Simulation summary

With DFT-r2SCAN, we obtain for As substituting for P (next to 4 Al) in GaAl2P3 in P63mc (1 in 18) a lattice parameter a of 3.862 Å, a lattice parameter c of 19.08 Å, an avg. dopant–NN distance (4 neighbors) of 2.432 Å and a volume change per atom of 0.625 %.
Calculations on orthorhombic NbVO5 in Pmn21, orthorhombic with DFT-HSE06 yield a lattice parameter a of 3.693 Å, a b-axis length of 4.071 Å and a lattice parameter c of 12.21 Å.
With DFT-r2SCAN, we obtain for monoclinic LiSrBO3 in P21/c, monoclinic a lattice parameter a of 6.476 Å, a b-axis length of 6.701 Å, a lattice parameter c of 7.679 Å and a β (conventional cell) of 122.6 deg. Measurements on it find a = 6.476, b = 6.684 Å (diffraction, on the paper's own axes).
Calculations on S substituting for Sb in K2CuSb in Cmcm (1 in 8) with DFT-r2SCAN yield a lattice parameter a of 10.42 Å, a b-axis length of 7.836 Å, a lattice parameter c of 6.229 Å, an avg. dopant–NN distance (2 neighbors) of 2.291 Å and a volume change per atom of -2.207 %.
Calculations on cobalt replacing nickel (CoNi) (site 4 of 4) in hexagonal Pt2Ni12Si7 in P-6, hexagonal (x_Co = 4.17%) with DFT-r2SCAN yield a lattice parameter a of 9.898 Å, a lattice parameter c of 2.787 Å, an avg. dopant–NN distance (13 neighbors) of 2.552 Å and a volume change per atom of 0.055 %.
With DFT-r2SCAN, we obtain for Lu substituting for Mn in L12 MnNi3 in Pm-3m (1 in 8) a lattice parameter a of 3.577 Å, an avg. dopant–NN distance (12 neighbors) of 2.607 Å and a volume change per atom of 2.424 %.
With DFT-r2SCAN, we obtain for rhombohedral AgSn2Sb in R-3m, rhombohedral a lattice parameter a of 4.246 Å and a lattice parameter c of 20.12 Å.
Calculations on indium replacing scandium (InSc) (next to 5 Sb and 1 Te) in orthorhombic Sc4Sb3Te in Cmmm, orthorhombic (substituted fraction x = 1/16) with DFT-r2SCAN yield a lattice parameter a of 8.374 Å, a b-axis length of 11.82 Å, a lattice parameter c of 4.185 Å, an avg. dopant–NN distance (6 neighbors) of 3.024 Å and a volume change per atom of 1.695 %.
With DFT-r2SCAN, we obtain for phosphorus replacing oxygen (PO) in monoclinic Ti6O in C2/m, monoclinic (substituted fraction x = 1/4) a lattice parameter a of 5.143 Å, a b-axis length of 8.928 Å, a lattice parameter c of 4.839 Å, an avg. dopant–NN distance (6 neighbors) of 2.302 Å and a volume change per atom of 3.798 %.
With DFT-r2SCAN, we obtain for Hf2Cu2Ga in P4/mbm a lattice parameter a of 6.535 Å and a lattice parameter c of 3.839 Å.
Calculations on tetragonal Co2VSi2 in I4/mmm, tetragonal with DFT-r2SCAN yield a lattice parameter a of 3.541 Å, a lattice parameter c of 9.661 Å, a ρ_calc of 6.167 g/cc, a mean nearest-neighbour distance of 2.299 Å and a mean Si–neighbor distance (5 nearest neighbors) of 2.202 Å.
Calculations on Ba2Al in P-62m with DFT-r2SCAN yield a lattice parameter a of 8.971 Å and a lattice parameter c of 5.657 Å.
Calculations on tetragonal MoCo2Ni in I-4m2, tetragonal with DFT-r2SCAN yield a lattice parameter a of 3.594 Å, a lattice parameter c of 7.238 Å, a ρ_calc of 9.680 g/cc, a mean nearest-neighbour distance of 2.541 Å and a smallest interatomic separation of 2.541 Å.
With DFT-HSE06, we obtain for monoclinic Ba2SbSnP in P21/m, monoclinic a lattice parameter a of 7.655 Å, a b-axis length of 4.585 Å, a lattice parameter c of 11.46 Å, a ρ_calc of 4.795 g/cc, a mean nearest-neighbour distance of 2.855 Å and a β (conventional cell) of 109.9 deg.
With DFT-r2SCAN, we obtain for chlorine replacing fluorine (ClF) (next to 1 Mn and 1 Ti) in trigonal Ti2MnF9 in P-3m1, trigonal (substituted fraction x = 1/27) a lattice parameter a of 5.477 Å, a lattice parameter c of 7.026 Å, an avg. dopant–NN distance (2 neighbors) of 2.386 Å and a volume change per atom of -1.672 %.
With DFT-PBEsol, we obtain for orthorhombic BaMg in Pmma, orthorhombic a lattice parameter a of 6.058 Å, a b-axis length of 4.284 Å, a lattice parameter c of 6.058 Å, a ρ_calc of 3.414 g/cc, a mean nearest-neighbour distance of 3.709 Å and a mean Mg–neighbor distance (8 nearest neighbors) of 3.710 Å.
Calculations on monoclinic SnGe4 in Cm, monoclinic with DFT-r2SCAN yield a lattice parameter a of 13.71 Å, a b-axis length of 4.141 Å and a lattice parameter c of 10.16 Å.
With DFT-HSE06, we obtain for iron replacing vanadium (Fe_V) (10-fold site) in orthorhombic SrV3O7 in Pmmn, orthorhombic (x_Fe = 8.33%) a lattice parameter a of 5.295 Å, a b-axis length of 10.35 Å, a lattice parameter c of 5.671 Å, an average distance from the dopant site to its nearest neighbor of 1.706 Å and a volume change per atom of 0.917 %.
With DFT-r2SCAN, we obtain for MgHgGe2As4 in C2 a lattice parameter a of 8.432 Å, a b-axis length of 11.23 Å, a lattice parameter c of 5.964 Å, a ρ_calc of 5.568 g/cc, a mean nearest-neighbour distance of 2.489 Å and a mean Ge–neighbor distance (4 nearest neighbors) of 2.444 Å.
Calculations on Na substituting for Li in LiIrF6 in R-3 (1 in 4) with DFT-r2SCAN yield a lattice parameter a of 5.038 Å, a lattice parameter c of 13.95 Å, an avg. dopant–NN distance (6 neighbors) of 2.211 Å and a volume change per atom of 4.719 %.
Calculations on bismuth replacing antimony (BiSb) in trigonal manganese antimonate in P-31m, trigonal (x_Bi = 8.33%) with DFT-HSE06 yield a lattice parameter a of 5.225 Å, a lattice parameter c of 4.685 Å, an avg. dopant–NN distance (6 neighbors) of 2.080 Å and a volume change per atom of 0.763 %.
Calculations on cubic Co2AlSi in Fm-3m, cubic with DFT-PBEsol yield a lattice parameter a of 5.562 Å, a ρ_calc of 6.676 g/cc, a mean nearest-neighbour distance of 2.408 Å and a smallest interatomic separation of 2.408 Å.
With DFT-PBEsol, we obtain for a (111)-oriented film of Cr2Pt6B (thickness: approx. 14 Å, indexing: ordered cell) a lattice parameter a of 5.649 Å, a mean nearest-neighbour distance of 2.224 Å and a distance between the outermost atomic planes of 11.58 Å.
Calculations on manganese replacing cobalt (MnCo) in monoclinic FeCoNi2B2 in Cm, monoclinic (substituted fraction x = 1/6) with DFT-r2SCAN yield a lattice parameter a of 7.048 Å, a b-axis length of 4.190 Å, a lattice parameter c of 5.025 Å, an avg. dopant–NN distance (15 neighbors) of 2.489 Å and a volume change per atom of 0.624 %.